crystal, space group, theory, result, expt.
Th3BiSe4I, "Pm, no. 6", HSEsol, average volume per atom 26.8 Å3/atom, -
Li4PO4Br, "P4/nmm, no. 129", DFT-PBE, density 2.86 g/cc; E_hull (compound itself excluded from the hull) 179 meV/atom; energy of cohesion 4.44 eV atom⁻¹, -
YLi3Cl6, "R3, no. 146", r2SCAN+rVV10, density 2.53 g/cc; E_hull (compound itself excluded from the hull) 12 meV/atom; energy of cohesion 4.05 eV atom⁻¹, -
KMnZrF7, Cmcm, DFT-PBE, density 3.43 g/cc; E_hull (compound itself excluded from the hull) -2 meV/atom; energy of cohesion 5.09 eV atom⁻¹, -
Cr2O3, "R-3c, no. 167", spin-polarised G₀W₀@HSE06, height of the lowest empty d state above the conduction band bottom from one-shot GW on top of HSE06 0.00 eV, -
RaTl2O4, "Fd-3m, no. 227", DFT (r2SCAN), average volume per atom 18.1 Å3/atom, -
Sm2SCl4, "C2/c, no. 15", DFT-PBE, average volume per atom 24.9 Å3/atom, volume 24.13 Å³/atom (diffraction)
Cs4NiAg2O2, P42/mmc, DFT-PBE, maximum local magnetic moment 1.19 μ_B; saturation magnetic polarisation J_s 0.07 T; ferromagnetic stabilization energy relative to the lowest competing magnetic order 0.0 meV per magnetic atom, -